First-principles data

[PBE] NbMoS4, ultrathin sheet: average nearest-neighbor distance ⟨d_NN⟩ = 2.431 Å, distance between the outermost atomic planes = 3.125 Å, cell parameter a = 3.277 Å, lattice parameter b = 5.683 Å, average of the 6 shortest interatomic distances from the Nb site = 2.464 Å
[SevenNet-l3i5 (machine-learned potential)] monoclinic YScIn2N4 (#8): total energy with respect to the C2/m-ordered phase = 23.42 meV/atom
[PBEsol] La2MoN2O2 (P-6m2), at 6 GPa (remark: doubtful): spin polarization near the Fermi level = -12.67 %
[rev-vdW-DF2] monoclinic W2Ti2SeSTe6 (#6): calculated energy band gap = 0.00 eV
[GLLB-SC] GaAl2N3 (Cm), -2.4% uniaxial strain along [100]: direction-averaged hole mass m_h (harmonic mean) = 0.678 m0
[LDA] BaCaHf2O6 (P4mm), P4mm order with 67% unlike pairs: electron effective mass m* = 0.53 m0
[Stillinger-Weber (force field)] orthorhombic Zn7S6Se (#44), biaxially strained by -0.5% in the (001) plane: energy relative to the unstrained structure = 0.346 meV/atom, mean in-plane stress σ_∥ (positive = tensile) = -0.547 GPa
[r²SCAN] tetragonal BaSnO2S (#123): mean atomic volume = 17.9 Å³/atom
[PET-OMAD-S (machine-learned potential)] orthorhombic Nb2AsP (#44): VRH shear modulus G = 84.79 GPa, Hill-averaged Young's modulus = 217.5 GPa, VRH Poisson's ratio = 0.282, longitudinal wave velocity of the polycrystalline aggregate = 6.152 km/s, transverse sound velocity v_t of the polycrystalline aggregate = 3.388 km/s, Debye characteristic temperature from elastic data = 442.5 K
[PBEsol] triclinic RuAs4 (#2): electron effective mass m* = 0.39 m0
[revPBE] rhombohedral BaSrTi2O6 (#160): calculated energy band gap = 2.15 eV [expt.: Ba0.5Sr0.5TiO3 (alloy, Pm-3m): optical gap 3.05 eV (film, spin-coated at 5500 rpm on Si(100), annealed 850 C, reflectance Tauc plot)]
[PBE] orthorhombic BaSrZnO3 (#44): calculated energy band gap = 1.06 eV
[GFN1-xTB (tight binding)] orthorhombic W3VS8 (#25), uniaxial ε_[100] = +1.6%, ε_⊥ = 0: near-Fermi-level density of states (DOS, window half-width ≈ 0.4 eV) = 0.402 states/eV per atom, energy relative to the unstrained structure = 2.335 meV/atom, uniaxial stress (tension positive) = 2.615 GPa
[PBEsol] monoclinic SnSi3CGe3 (#8), biaxially strained by -1.5% in the (001) plane: first-shell Si bond distance (max.) = 2.368 Å, strain along the (001) plane normal = 1.128 %
[LAK] beta-NiZn (#221): mean atomic volume = 12.3 Å³/atom [expt.: volume 12.30 Å³/atom (diffraction)]
[PET-OMat-S (machine-learned potential)] hexagonal NbAl (#187): ΔE_f = -0.19 eV atom⁻¹
[PBE+D3(BJ)] wurtzite InSb: mean atomic volume = 35.0 Å³/atom [expt.: InSb (F-43m): volume 34.12 Å³/atom (diffraction)]
[WC] tetragonal FeNi3CuAl3 (#99): near-Fermi-level density of states (DOS, window half-width ≈ 0.2 eV) = 0.513 states/eV per atom
[rigid-ion Morse (force field)] SnSi3O8 (C2): VRH shear modulus G = 21.67 GPa, Hill-averaged Young's modulus = 37.71 GPa
[PBE] tetragonal HfZrPt6B (#99): ΔE_f = -0.87 eV atom⁻¹
[revPBE+D3(BJ)] AlB2N2Sb (Cm) (remark: doubtful: it relaxed to a cell whose proportions differ from the given one's by over 8%): ΔE_f = -0.34 eV atom⁻¹
[PET-OMAD-S (machine-learned potential)] CrB-type HfAl, external pressure of 10 GPa: mean atomic volume = 17.1 Å³/atom
[PBE] HfSTe, ultrathin sheet (remark: doubtful): ionization potential (IP) = 4.71 eV
[PBE] trigonal Ge7Sn (#156), biaxially strained by +1.5% in the (0001) plane: cell parameter a = 4.216 Å, c = 13.54 Å, ρ = 4.997 g/cm3, average nearest-neighbor distance ⟨d_NN⟩ = 2.527 Å, distance from tin to the closest atom in its first coordination shell = 2.630 Å, first-shell Sn bond distance (max.) = 2.699 Å